Simulation summary

[LDA] chalcopyrite As₂CdGe (space group I4̄2d, #122), under an applied pressure of 2 GPa (remark: without LO-TO splitting): top zone-centre optical mode = 275 cm-1 [experiment: As2CdGe (I-42d) at ambient pressure: highest zone-centre phonon = 273.7 cm⁻¹ (room-temperature micro-Raman)]
[HSEsol] MgCdSTe (space group P3m1), -0.5% uniaxial strain along [0001] (remark: without LO-TO splitting): top zone-centre optical mode = 355 cm-1
[PBEsol] orthorhombic I₂Pb (space group Pnma, #62) (remark: without LO-TO splitting): top zone-centre optical mode = 115 cm-1 [experiment: I2Pb (P-3m1): highest zone-centre phonon = 93.97 cm⁻¹ (film, Raman spectroscopy)]
[PBEsol] LiYSe2 (space group P4/mmm) (remark: without LO-TO splitting): top zone-centre optical mode = 248 cm-1
[PBEsol] tetragonal CaFe₂PSi (space group I4mm, #107) (remark: without LO-TO splitting): top zone-centre optical mode = 424 cm-1
[PBEsol] orthorhombic CrFe₆Mo₂Si₃ (space group Immm, #71) (remark: without LO-TO splitting): top zone-centre optical mode = 382 cm-1
[vdW-DF-cx] orthorhombic AgIrPt₂ (space group Pmmm, #47) (remark: without LO-TO splitting): top zone-centre optical mode = 200 cm-1
[rVV10] triclinic AuBr₆Zr (space group P1̄, #2) (remark: without LO-TO splitting): top zone-centre optical mode = 228 cm-1
[PBEsol] HfO2 (space group Pca21), +2% biaxial strain in the (100) plane (remark: without LO-TO splitting): top zone-centre optical mode = 700 cm-1 [experiment: unstrained HfO2 (P21/c): highest zone-centre phonon = 773 cm⁻¹ (Raman scattering)]
[PBEsol] ilmenite-type ZnSnO3 (space group R-3), +3.6% uniaxial strain along [0001], other dimensions held (remark: without LO-TO splitting): top zone-centre optical mode = 582 cm-1
[r2SCAN] cubic GaIr₂Sc (space group Fm3̄m, #225), (110)-plane biaxial strain: +1% (remark: without LO-TO splitting): top zone-centre optical mode = 290 cm-1
[PET-OMat-S (machine-learned potential)] trigonal Cd₃MgSe₆Zn₂ (space group P3m1, #156), (112̄0)-plane biaxial strain: +2.4% (remark: without LO-TO splitting): top zone-centre optical mode = 282 cm-1
[r2SCAN] herzenbergite (SSn) (remark: without LO-TO splitting): top zone-centre optical mode = 294 cm-1
[PBEsol] wolframite-type MgO₄W, (001)-plane biaxial strain: +0.8% (remark: without LO-TO splitting): top zone-centre optical mode = 895 cm-1 [experiment: unstrained MgO4W (wolframite, P2/c): highest zone-centre phonon = 916.8 cm⁻¹ (298 K, highest Raman-active mode, Ag; infrared modes not listed, Raman spectroscopy)]
[HSE06] tetragonal BaFScSi (space group P4/nmm, #129), +1.5% (100) biaxial strain, out-of-plane dimension fixed (remark: without LO-TO splitting): top zone-centre optical mode = 313 cm-1
[r2SCAN+D3(BJ)] Mg3AlGaSe6 (space group R3m) (remark: without LO-TO splitting): top zone-centre optical mode = 372 cm-1